Simulation summary

LaNb2O6 (C2/m) by r²SCAN -> computed energy gap 0.00 eV
pyrochlore yttrium dititanate by PBEsol -> computed energy gap 2.86 eV
titanium niobate (TiNb2O7) (P-1) by r²SCAN -> computed energy gap 2.59 eV
F6MgPb (R-3) by r²SCAN -> computed energy gap 4.05 eV
Ba4PbSb2 (I-42d) by r²SCAN -> computed energy gap 0.00 eV
Hg8Cd7PtO16 (P21/c) by HSE06 -> computed energy gap 1.29 eV
Be3CaO4 (Ama2) by HSE06 -> computed energy gap 5.64 eV
wurtzite MgSe (P63mc) by G0W0 with spin-orbit coupling -> computed energy gap 4.48 eV [experimental value: MgSe (zinc blende, F-43m): band gap = 4.05 eV (300 K)]
Al3Co2O8Sc (P4332) by r2SCAN+U -> computed energy gap 3.92 eV
Ba2Bi2O7 (Imma) by HSE06 -> computed energy gap 1.48 eV
disodium peroxide (Na2O2) (P-62m), start: r²SCAN by GW (G0W0@r2SCAN) -> computed energy gap 6.05 eV
trisilicon tetranitride (Si3N4) (P63/m) by r²SCAN -> computed energy gap 4.73 eV [experimental value: Si3N4 (amorphous): band gap = 5.0 eV (298 K)]
NaAlSe2 (I4/mcm) by HSE06 -> computed energy gap 3.30 eV
YMgAl (P-62m) by r²SCAN -> computed energy gap 0.00 eV
lithium permanganate (LiMnO4) (Cmcm) by HSE06 -> computed energy gap 2.64 eV
Al2Ba6Ga10O25 (C2) by evGW0 -> computed energy gap 6.24 eV
Al2Ca3F14Na2 (I213) by HSE06 -> computed energy gap 9.60 eV
Cu2GeMnSe4 (Pmn21) by HSE06 -> computed energy gap 1.32 eV [experimental value: band gap = 1.48 eV]
C4In3Ta6 (P-6m2) by PBEsol -> computed energy gap 0.00 eV
ordered RuSe1.5S0.5 (P21) by HSE06 -> computed energy gap 1.51 eV
Ba2CaO6Se (Fm-3m) by HSE06 -> computed energy gap 4.48 eV
BiCa2O6Ta (R3) by HSE06 -> computed energy gap 4.50 eV
Ac3GeKTe3 (R3m) by HSE06 -> computed energy gap 0.52 eV
SbSe2 (C2/m) by r2SCAN+rVV10 -> computed energy gap 0.35 eV